DFT results

| Compound | Symmetry | Method | λ_e-ph | measured |
|---|---|---|---|---|
| Sc3Sb2Se | Immm | linear response in r²SCAN | 0.23 | - |
| rock-salt ScS | Fm-3m | linear response in r²SCAN | 0.89 | electron–phonon coupling constant 0.61 (rocksalt, ceramic, by McMillan's formula, specific heat with McMillan formula) |
| Zr3Rh3Al | Cmcm | linear response in r²SCAN | 0.61 | - |
| Ba2Zn6Ge3 | P-62m | linear response in r²SCAN | 0.65 | - |